First-principles data

MS2 run on Co1 Si1 Ta1 (space group F-43m, cubic) finished: CBM effective mass = 1.50 m0
rev-vdW-DF2 run on O1 V1 (space group R-3m, rhombohedral) finished: lowest ω_opt(Γ) (< 0 if imaginary) = 277.6 1/cm
SevenNet-0 (machine-learned potential) run on Ag2GaAlO4 (space group I-4) (remark: doubtful: the cell is unstable against strain in DFT) finished: polycrystalline shear modulus in the Voigt-Reuss-Hill approximation = 19.47 GPa, modulus of elasticity (Hill average) = 55.02 GPa, elastic tensor component C11 = 140.9 GPa, elastic tensor component C12 = 106.3 GPa, elastic tensor component C13 = 92.34 GPa, elastic tensor component C33 = 108.8 GPa
SOGGA run on Hg3Al3S3IBr2 (space group P31m) finished: cell volume per atom = 26.9 Å³ per atom
r2SCAN run on Co1 Sn1 (space group P6_3/mmc, hexagonal) finished: density of states within about 0.2 eV of the Fermi energy = 0.847 states/eV per atom, average band velocity magnitude at E_F = 3.569 10⁵ m/s
r2SCANh run on Hg1 K2 Se4 Sn1 (space group I-42m, tetragonal) finished: cell volume per atom = 29.0 Å³ per atom [experiment: volume 28.27 Å³/atom (diffraction)]
HSE06 run on Al1 In2 N3 (space group Pm, monoclinic) finished: average bond length from Al to its 4 closest atoms = 1.938 Å
LDA run on Br3 Cl1 F4 Rb2 Sc2 (space group I4mm, tetragonal) finished: cell volume per atom = 23.2 Å³ per atom
r2SCAN+D3(BJ) run on Be2CdZnTe4 (space group P3m1) finished: CBM effective mass = 0.37 m0
r2SCAN run on As1 Au2 In1 S4 (space group P1, triclinic) finished: cell volume per atom = 26.3 Å³ per atom
HSE06 run on Ba1 Pt2 Y1 (space group P4/mmm, tetragonal) finished: computed bandgap energy = 0.00 eV
HSE06 run on Ca3 Cd1 O4 (space group Pmmm, orthorhombic) finished: computed bandgap energy = 3.69 eV